Simulation summary

compound	space group	system	experiment	functional	remark	result
AlN4Zr6	Cmcm	-	-	HSE06	-	computed band gap 0.00 eV
La4Si2PO8Cl	P21/m	-	-	r2SCAN+rVV10	-	volume 15.9 Å³/atom
Zn6Si5O16	I-43m	-	-	r2SCAN	-	density 3.72 g/cm³; cohesive energy 5.21 eV/atom
O5TaV	Pnma	-	-	HSE06	-	computed least direct gap 3.58 eV
Ga2GeSe	I-42d	-	-	r2SCAN	-	net magnetic moment 0.00 μB/atom
NbS	P-6m2	-	volume = 15.55 Å³/atom (diffraction)	r2SCAN	-	volume 15.6 Å³/atom
ordered Ge0.5Si0.5 (101) surface	P21	-	-	r2SCAN	-	surface energy 1.41 J/m2
Ag6Mo2O9	R-3m	-	-	r2SCAN+U	-	density 6.33 g/cm³
AgAl2In2Li3S10Zn2	P1	-	-	HSE06	-	computed least direct gap 2.81 eV; computed band gap with spin-orbit coupling 2.81 eV
BaCdO14Ta3Tl3	R-3m	-	-	PBEsol	-	net magnetic moment 0.00 μB/atom
luzonite-type In3GaAs4	P-43m	-	-	r2SCAN+rVV10	-	shear modulus 32 GPa; Young's modulus 82 GPa
GaRbS5Zn3	P2221	-	-	r2SCAN	-	density 3.93 g/cm³; energy above competing phases 52 meV/atom; cohesive energy 3.31 eV/atom
Cl47GdPb7SeTh8	P1	-	-	r2SCAN+rVV10	-	volume 28.1 Å³/atom
Fe2GaTe	P-62m	-	-	r2SCAN	-	computed band gap 0.00 eV
Ta29AsN50	Cm	(11-1) surface	-	r2SCAN	may be polar	surface energy 1.75 J/m2
HfN6Re2	C2/m	-	-	r2SCAN+rVV10	-	formation energy -0.37 eV/atom